First-principles data

alpha-cobalt orthosilicate
functional: DFT-PBE
average volume per atom: 10.6 Å³/atom
experiment: volume 10.51 Å³/atom (2 K, diffraction)

Ba5In4Te4S7 in Imm2, cell and ions relaxed in r2SCAN+rVV10
functional: hybrid DFT (HSE06)
calculated smallest valence-to-conduction band separation at the same k-point: 2.05 eV
experiment: band gap 2.13 eV (optical absorption edge)

BaMnF4 in Cmc21
functional: HSEsol
remark: in its own antiferromagnetic order
net spin moment: 0.00 μB/atom

LiEuPSe4 in Ama2
functional: PBE+D3
average volume per atom: 24.1 Å³/atom